formula, symmetry, functional, ΔHf [eV per atom], experimental value
Cs3Bi2Br9, P-3m1, r2SCAN, -1.43, -
Heusler Ru2TiSn, No. 225, HSEsol, -0.87, -
tetragonal MoSi2, -, r2SCAN-L, -0.35, "formation enthalpy -131.9 kJ/mol, or -0.4557 eV/atom (tetragonal)"
SrMn2As2, No. 164, B3LYP, -0.99, -
Tl4CdI6, P4/mnc, OFR2, -0.68, -
antifluorite Li2Te, Fm-3m, r2SCAN+D3, -1.21, "formation enthalpy -85 kcal/mol, or -1.23 eV/atom (298 K)"
cubic perovskite KMgF3, -, PBE0, -3.43, -
cubic Rb2TeBr6, -, PBE+D3, -1.08, -
kagome Fe3Sn2, No. 166, vdW-DF3-opt2, 0.00, -
L12 Pd3Sn, -, "PET-OMATPES (a learned potential that was trained on r2SCAN), at its own relaxed structure and not DFT's", -0.49, -
cotunnite (PbCl2), Pnma, PBE+D3, -1.31, "formation enthalpy -85.9 kcal/mol (single crystal, 298 K, emf)"
monoclinic NiP2, -, vdW-DF-cx, -0.40, formation enthalpy -30.9 kcal/mol (298 K)
D022 TaAl3, I4/mmm, "PET-OMat (a learned potential that was trained on PBE), at its own relaxed structure and not DFT's", -0.32, "formation enthalpy -95.3 kJ/mol (298 K, Knudsen effusion mass spectrometry)"
sperrylite (PtAs2), -, HSE06+D3, -0.69, "formation enthalpy -175.7 kJ/mol (powder, 298 K, torsion effusion decomposition pressures)"
zinc-blende GaSb, No. 216, r2SCAN, -0.23, formation enthalpy -0.217 eV/atom (298 K)
double perovskite Ca3WO6, -, HSE06, -2.85, "formation enthalpy -2930 kJ/mol (298 K, thermochemical tables)"
Pd2ZrIn, No. 225, PBE0, -0.88, -
cubic vacancy-ordered double perovskite Rb2TeI6, -, r2SCANh, -0.89, -
Sr3Cr2O8, No. 166, r2SCAN+rVV10, -2.76, -
SnP2S6, No. 146, PBEsol, -0.30, -
cubic Laves phase LuAl2, Fd-3m, r2SCAN+D4, -0.54, -
B2 RuAl, -, BEEF-vdW, -0.67, formation enthalpy -120 kJ/mol
cubic Laves phase LuIr2, -, "PET-MAD (a learned potential that was trained on r2SCAN), at its own relaxed structure and not DFT's", -0.85, -
Na2SO3, No. 147, r2SCAN0, -1.83, formation enthalpy -263.1 kcal/mol (298 K)
Li3Al2, No. 166, r2SCAN, -0.19, -
tetragonal BaC2, No. 139, r2SCAN-L, -0.11, "formation enthalpy -74.9 kJ/mol, or -0.259 eV/atom (298.15 K)"
vacancy-ordered double perovskite Cs2TeI6, -, "HSE06, corrected for spin-orbit coupling", -0.88, -
CsCl-type ZrCo, -, PBE, -0.31, "formation enthalpy -0.371 eV/atom (298 K, direct synthesis calorimetry)"
alpha-Al2O3, R-3c, BEEF-vdW, -3.02, "formation enthalpy -1674 kJ/mol (Cr2O3 type, 298 K)"
Pb5S2I6, No. 12, HSE06+D3, -0.66, -
Tl4PbTe3, I4/mcm, "r2SCAN+rVV10, corrected for spin-orbit coupling", -0.33, -
ZrTe3O8, No. 206, RPBE, -1.47, -